Calculated properties

With HSEsol, we obtain for 2H-CuAlO<sub>2</sub> (remark: without LO-TO splitting) an ω<sub>max</sub>(Γ) of 887 cm^-1. In the lab, CuAlO2 (delafossite, R-3m) shows a highest zone-centre phonon of 767 cm⁻¹ (powder, Raman spectroscopy). With GW (G0W0@r2SCAN), we obtain for CdTiSeO<sub>6</sub> (space group P312) a calculated E<sub>g</sub>^dir of 3.995 eV.